| Crystal | Symmetry | System | experiment | Functional | Remark | Result |
|---|---|---|---|---|---|---|
| M-type lutetium tantalate | C2/c | (001) in-plane biaxial strain of +1% | unstrained LuTaO4 (P2/c): volume = 11.92 Å³/atom (diffraction) | HSE06 | - | volume 12 Å³/atom |
| In3 N7 Sc4 | I4/mmm | ordered I4/mmm structure with 38% unlike-atom pairs | - | TPSS | doubtful: it includes the strain energy of another functional's geometry | formation energy -1.0 eV/atom |
| TlInO2 | Ima2 | - | - | v2-sregTM | - | computed band gap 1.8 eV |
| Ba3SrPd4Te4 | C2 | +0.75% biaxial strain in the (010) plane | - | HSE06 | - | computed smallest direct gap 0.812 eV |
| Cs1 H1 Pb1 | P2_1/m | - | - | r2SCAN | - | mean electron effective mass 0.12 m_e |
| Al1 In3 P3 Sb1 | Pm | - | - | PET-OMAD-S (machine-learned potential) | - | shear modulus (Hill average) 26.66 GPa; Young's modulus (Hill average) 69.59 GPa; Poisson's ratio (Hill average) 0.305; Vickers hardness (empirical estimate) 4.025 GPa; longitudinal speed of sound in a polycrystal 4.519 km/s; transverse speed of sound in a polycrystal 2.392 km/s |
| Al1 La1 Zn3 | I4mm | ε_[110] = -1.6%, uniaxial | - | PET-OMat-S (machine-learned potential) | - | volume 20 Å³/atom |
| C1 Cr1 N1 Nb1 | C2/m | - | - | r2SCAN | - | formation energy -0.7 eV/atom |
| Nb3 W3 Zr2 | Immm | - | - | PET-MAD-S 1.6 (machine-learned potential) | - | lowest optical phonon at the zone centre (negative if imaginary) 69.62 cm⁻¹ |
| CsYCl2Br2 | R3m | - | - | r2SCAN | doubtful | hole mass (harmonic mean over directions) 1.617 m_e |
| Fr3RbCu4 | Pmmm | +1% biaxial strain in the (001) plane, other dimensions held | - | r2SCAN+rVV10+SOC | - | energy relative to the unstrained cell 0.634 meV/atom; mean in-plane stress, positive in tension 0.267 GPa |
| Heusler InMnAu2 | - | - | - | SevenNet-l3i5 (machine-learned potential) | - | lowest optical phonon at the zone centre (negative if imaginary) 51.96 cm⁻¹ |
| Al1 Cs1 Se2 | C2/c | - | - | SevenNet-l3i5 (machine-learned potential) | - | volume 37 Å³/atom |
| Na2 Se3 Si1 | Cmc2_1 | - | - | EV93 | - | mean electron effective mass 0.96 m_e |
| Cr1 F6 Pb1 | R-3m | - | - | MACE-MPA-0 (machine-learned potential) | - | lowest optical phonon at the zone centre (negative if imaginary) -76.96 cm⁻¹ |
| Pb2Se3 | R-3c | +0.5% biaxial strain in the (0001) plane | - | LDA | - | computed band gap 0.0 eV |